Task: estimate the r2SCAN result for the (0 2 1) face of Pt₅Sb₃ (space group Pbam).
Answer: work function 4.60 eV

Task: estimate the r2SCAN result for AlGa₂Zr (space group P4/mmm).
Answer: shear modulus 42 GPa and Young's modulus 112 GPa

Q: What does r²SCAN+U give for Ca₈Ni₁₅SiO₃₉H (space group Pm)?
A: The density is 3.69 g/cm³, the energy above competing phases is 159 meV/atom and the states at Fermi level is 0.11 per eV per atom.

Task: estimate the r²SCAN+rVV10 result for Be₂HgTe₃ (space group I4̄m2).
Answer: volume 26.1 Å³ per atom

Task: estimate the r2SCAN result for KNiGa4Ge2 (space group P4/mmm).
Answer: magnetic moment 0.00 μB per atom

Task: estimate the HSE06 with spin-orbit coupling where it matters, averaged at 300 K, over all directions result for AlBeAgTe₃ (space group P2₁) (carriers: holes).
Answer: mean hole mass in HSE06 0.55 mₑ

Q: What does r²SCAN+rVV10 give for PrCsTeBr₂ (space group Pnma)?
A: The density is 4.80 g/cm³ and the energy above competing phases is 32 meV/atom.

Q: What does HSE06 give for Li3Ga5N6 (space group R3m)?
A: The volume is 10.5 Å³ per atom.

Task: estimate the r²SCAN+rVV10 result for the (0001) face of Cs₅C₁₆ (space group R3̄m).
Answer: work function 2.10 eV

Task: estimate the r²SCAN+D4 result for Bi₂Au₅Sb₄ (space group C2/c).
Answer: shear modulus 15 GPa and Young's modulus 42 GPa

Q: What does HSE06 give for Bi₂SbAsO₈ (space group P1̄)?
A: The formation energy is -1.23 eV per atom.

Q: What does r2SCAN give for BeZn₂MgS₄ (space group Pc)?
A: The computed least direct gap is 3.63 eV.

Task: estimate the r2SCAN result for NdGaO3 (space group Pnma) (remark: without LO-TO splitting).
Answer: highest zone-center phonon 687 cm⁻¹

Task: estimate the r²SCAN+rVV10 result for La₂KTe₃ (space group P3̄m1).
Answer: density 5.29 g/cm³, energy above competing phases 9 meV/atom, cohesive energy 4.58 eV/atom and states at Fermi level 0.34 per eV per atom

Q: What does r²SCAN+rVV10 give for CsGaSb4Si2Se12 (space group P-42c) (metal: Al, role: anode)?
A: The mean voltage with Al down to 0.05 V is 0.40 V, the capacity for Al down to 0.05 V is 538 mAh/g and the change of volume with Al down to 0.05 V is 40 %.

Task: estimate the r2SCAN result for Cu4CoI5 (space group P1).
Answer: density 5.75 g/cm³, energy above competing phases 105 meV/atom and cohesive energy 2.77 eV/atom

Q: What does G₀W₀@r²SCAN give for MgHfN2 (space group I41/amd)?
A: The computed band gap by G0W0 is 1.91 eV.

As measured, HfMo2 (Fd-3m) has a formation enthalpy of -19.2 kJ/mol (powder, high-temperature direct synthesis calorimetry).
Task: estimate the r2SCAN result for HfMo2 (space group Fd-3m).
Answer: formation energy -0.17 eV per atom

Task: estimate the r²SCAN+rVV10 result for HfTe (space group P3̄m1) (non-spin-polarized).
Answer: formation energy -0.33 eV per atom

Q: What does DD-r²SCANH with spin-orbit coupling give for Sc₂La₂Sr₂O₇S (space group Cmmm)?
A: The computed band gap is 5.23 eV.

Q: What does r2SCAN give for V₃Pb₃SrTlO₁₂ (space group P1̄)?
A: The shear modulus is 19 GPa and the Young's modulus is 47 GPa.

Q: What does r2SCAN give for Sc₁₀Y₂K₂Ge₃S₁₂ (space group C2/m)?
A: The density is 3.42 g/cm³, the cohesive energy is 5.26 eV/atom and the states at Fermi level is 0.146 per eV per atom.

Task: estimate the PBEsol result for Pb₃RhNi (space group Pnma).
Answer: volume 21.5 Å³ per atom

Q: What does r2SCAN give for interstitial O (Oᵢ) in V₂BaO₆ (space group C222)?
A: The binding energy of one added O atom is -0.86 eV, the volume that one added O atom takes up is 4.3 Å³ and the change of the cell's net moment with one O atom added is 0.00 μB.